Simulation summary

PBEsol gives VAl (space group Cmmm) a near-Fermi-level density of states (DOS, window half-width ≈ 0.2 eV) of 0.606 states/eV per atom, a mean Fermi velocity ⟨vF⟩ of 3.645 10⁵ m/s, a Drude plasma energy ħω_p averaged over directions of 4.681 eV and a bulk resistivity × MFP, directional mean of 10.96 10⁻¹⁶ Ω m².

PBEsol+D3(BJ) predicts that Cs6OTe2 (space group P-3m1) has an enthalpy of formation of -1.16 eV per atom.

r2SCAN predicts that MgBaS2O8 (space group P-3m1) has a conduction-band effective mass of 0.54 m₀.

PBEsol gives InCu2W (space group P4/mmm) (remark: without LO-TO splitting) a maximum zone-center phonon frequency (no LO-TO splitting) of 210 cm⁻¹.

PET-OMat-S (machine-learned potential) gives FeCr3Mo2 (space group R-3m) (ε_[11-20] = +3%, uniaxial) a strain energy per atom of 7.011 meV atom⁻¹ and a tension-positive uniaxial stress of 5.608 GPa.

PBEsol gives ZnCuPt (space group I4mm) a near-Fermi-level density of states (DOS, window half-width ≈ 0.2 eV) of 0.251 states/eV per atom, a mean Fermi velocity ⟨vF⟩ of 8.818 10⁵ m/s, a Voigt–Reuss–Hill shear modulus of 51.57 GPa, a Young's modulus E in the Hill approximation of 141.4 GPa, a second-order elastic constant C11 of 227.5 GPa and a second-order elastic constant C12 of 161.6 GPa.

LDA gives NiO (space group P42/mmc) a calculated energy band gap of 0.00 eV. Experimentally, NiO (phase not stated) has a band gap of 3.7 eV (from high-temperature measurements, conductivity and photoconductivity).

AM05 gives Ga2TiMg (space group P4/mmm) (remark: without LO-TO splitting) a maximum zone-center phonon frequency (no LO-TO splitting) of 330 cm⁻¹.

HSE06 gives Al5Rh3 (space group P-6m2) an enthalpy of formation of -0.74 eV per atom.

r2SCAN gives CuCo2Nb (space group Fm-3m) (+1.5% biaxial (001) strain at constant perpendicular cell length) a near-Fermi-level density of states (DOS, window half-width ≈ 0.2 eV) of 0.355 states/eV per atom, a mean Fermi velocity ⟨vF⟩ of 3.276 10⁵ m/s, a strain energy per atom of 7.794 meV atom⁻¹ and a mean biaxial stress (tension positive) of 6.618 GPa.

r2SCAN+rVV10 gives 1T-CrS2 a near-Fermi-level density of states (DOS, window half-width ≈ 0.4 eV) of 0.539 states/eV per atom, a spin polarisation near the Fermi level of 70.83 %, a largest normal-mode wavenumber at the simulation cell's Brillouin-zone center of 330.0 cm⁻¹ and a maximum spin magnetic moment on a single atom of 2.541 Bohr magnetons.

B3PW91 predicts that SnHgCuAgS4 (space group I-4) has a calculated energy band gap of 1.11 eV.

SevenNet-l3i5 (machine-learned potential) gives ordered PdSi0.25Ge0.75 (space group Pmm2) an atomic volume of 20.7 Å³ per atom.

PBEsol+D3(BJ) predicts that PbZnBa2 (space group Fm-3m) (remark: without LO-TO splitting) has a maximum zone-center phonon frequency (no LO-TO splitting) of 106 cm⁻¹.

r2SCAN predicts that Sc2TiGaC (space group P4/mmm) (remark: without LO-TO splitting) has a maximum zone-center phonon frequency (no LO-TO splitting) of 615 cm⁻¹.

PBEsol gives chalcopyrite MgSiP2 (under +0.75% shear between [100] and [001]) a strain energy per atom of 0.180 meV atom⁻¹ and a shear stress component of 0.372 GPa.

N12 predicts that Al3As2P (space group Imm2) has a polycrystalline P-wave velocity of 6.465 km/s, a vt (polycrystal) of 3.660 km/s and a Debye temperature derived from elastic moduli of 436.6 K.

PET-MAD-S 1.6 (machine-learned potential) predicts that ordered Ta2.5Nb1.5Pt (space group Amm2) has a Voigt–Reuss–Hill shear modulus of 55.50 GPa, a Young's modulus E in the Hill approximation of 149.4 GPa, a largest normal-mode wavenumber at the simulation cell's Brillouin-zone center of 206.3 cm⁻¹, a ΔE_mix vs. Fmmm Ta4Pt and Fmmm Nb4Pt of -4.969 meV atom⁻¹, a VRH Poisson's ratio of 0.346 and a polycrystalline P-wave velocity of 3.960 km/s.

PBEsol gives BaHSCl (space group P63mc) (remark: without LO-TO splitting) a maximum zone-center phonon frequency (no LO-TO splitting) of 2609 cm⁻¹.

r2SCAN gives SnSi4C (space group Cm) a cell parameter a of 6.494 angstrom, a b lattice parameter of 3.750 angstrom, a cell length c of 9.248 angstrom, a density of 3.584 g cm⁻³, an average nearest-neighbour interatomic distance of 2.172 angstrom and a ⟨dNN⟩ for C of 1.897 angstrom.

PBEsol predicts that Hf2N2O (space group I4/mmm) has an atomic volume of 17.1 Å³ per atom.

r2SCAN+D3(BJ) gives ZrSiTe (space group P4/nmm) an atomic volume of 22.2 Å³ per atom. Experimentally, ZrSiTe (P4/nmm) has a volume of 21.66 Å³/atom (295 K, diffraction).

PBEsol gives marcasite-type FeSe2 (+2% equibiaxial strain in (010)) a calculated minimum vertical band gap of 0.825 eV.

PET-OMat-S (machine-learned potential) predicts that CsCP (space group R3m) has a Debye temperature derived from elastic moduli of 99.97 K.